Simulation summary

crystal; space group; system; method; remark; result; expt.
TiVGe; I4/mmm; -; WC; -; DOS near EF (about ±0.2 eV) 0.585 states/eV per atom; -
tetragonal sodium aluminum selenide (NaAlSe₂); I-42d; -1.6% axial strain in the [110] direction; SCAN+rVV10; -; hole effective mass mh* harmonically averaged over directions 0.641 mₑ; -
HfZrSeO5; Pm; -; r2SCAN+rVV10; doubtful: it includes the strain energy of another functional's geometry; formation energy -2.62 eV/atom; -
tetragonal Ru-Cu-Al compound Ru₄CuAl₃; P4/mmm; -; DFT-PBEsol; -; formation energy -0.34 eV/atom; -
trigonal Co-Au-In-Bi compound CoAu₅In₂Bi₂; P3m1; P = 1 GPa; DFT (r2SCAN); -; volumetric strain -1.194 %; -
orthorhombic zirconium tin sulfide (ZrSnS₄); Imm2; -; r2SCAN+rVV10; -; volume per atom 23.7 Å³ per atom; -
trigonal hafnium zirconium phosphide (HfZr₃P₄); P-3m1; -; PET-OMat-S (machine-learned potential); -; formation energy -1.39 eV/atom; -
β-SnS; -; -1.6% axial strain in the [010] direction; SCAN; -; calculated smallest direct gap 0.821 eV; unstrained SnS (orthorhombic puckered-layer (Pmcn), Pnma): smallest direct gap 1.28 eV (300 K, polarized reflection/transmission)
orthorhombic cesium sodium telluride (Cs₃NaTe₄); Immm; +1.6% axial strain in the [001] direction; DFT (r2SCAN); -; "total energy per atom referenced to zero strain 0.809 meV atom⁻¹; uniaxial stress (tension positive) 0.347 GPa"; -
orthorhombic silver tin selenide (AgSn₂Se₃); Immm; (001)-plane biaxial strain: +1%; DFT (r2SCAN); -; volume per atom 24.7 Å³ per atom; -
rhombohedral calcium tungsten oxide (CaWO₄); R-3m; -; DFT-PBEsol; -; volume per atom 11.1 Å³ per atom; CaWO4 (I41/a): volume 13.04 Å³/atom (298 K, diffraction)
rhombohedral Zr-Co-Ni-Zn compound Zr₄Co₂NiZn; R-3m; -; HSE03; -; volume per atom 16.5 Å³ per atom; -
orthorhombic La-Rh-Cu compound La₄RhCu₃; Pmm2; -; BEEF-vdW; -; calculated electronic band gap 0.00 eV; -
tetragonal zirconium titanium platinum silicide (ZrTiPt₂Si₂); P-4m2; -; RPA@r2SCAN; -; formation energy -0.95 eV/atom; -
orthorhombic calcium bromide (CaBr₂); Pnma; -; DFT-PBEsol; -; volume per atom 32.9 Å³ per atom; CaBr2 (Pnnm): volume 32.74 Å³/atom (diffraction)
tetragonal manganese nickel arsenide (MnNi₂As); P4/mmm; (001)-plane biaxial strain: -0.8%; DFT-PBEsol; -; "DOS near EF (about ±0.4 eV) 0.612 states/eV per atom; maximum site-projected spin moment 2.843 μB; total energy per atom referenced to zero strain 1.176 meV atom⁻¹; mean in-plane normal stress in the tension-positive convention -2.090 GPa"; -
CoNi5Si3; I-4m2; -; DFT (r2SCAN); -; "elastic stiffness constant C33 298.5 GPa; elastic stiffness constant C44 70.28 GPa; Hill-averaged Poisson ratio 0.338; vL (polycrystal) 6.501 km/s; S-wave velocity of the polycrystalline material 3.219 km/s; elastic Debye temperature θD 469.3 K"; -
tetragonal cobalt aluminum silicide (Co₄Al₃Si); P4/mmm; P = 10 GPa; DFT (r2SCAN); -; magnetic moment per atom 0.18 Bohr magnetons per atom; -
monoclinic sodium nickel platinum selenide (Na₄NiPtSe₄); Cm; -; SevenNet-l3i5 (machine-learned potential); -; formation energy -0.79 eV/atom; -
orthorhombic calcium lead telluride (CaPb₂Te₃); Immm; +0.5% axial strain in the [010] direction; DFT (r2SCAN); -; "hole effective mass mh* harmonically averaged over directions 0.183 mₑ; total energy per atom referenced to zero strain 0.256 meV atom⁻¹; uniaxial stress (tension positive) 0.508 GPa"; -
rhombohedral Ga; R-3m; -2.25% biaxial strain parallel to (0001), zero out-of-plane strain; DFT (r2SCAN); doubtful; total energy per atom referenced to zero strain 10.75 meV atom⁻¹; -
tetragonal strontium scandium aluminum selenide (SrScAlSe₄); P4/nbm; -; MACE-MPA-0 (machine-learned potential); without LO-TO splitting; highest-frequency Γ mode without LO–TO splitting 378 cm⁻¹; -
tetragonal strontium erbium platinum silicide (Sr₂ErPt₄Si₃); P-4m2; (001)-plane biaxial strain: -2%; DFT-PBEsol; -; magnetic moment per atom 0.27 Bohr magnetons per atom; -
cubic Cs₃SO₄H; P-43m; -; hybrid DFT (HSE06); -; average electron effective mass 0.54 mₑ; -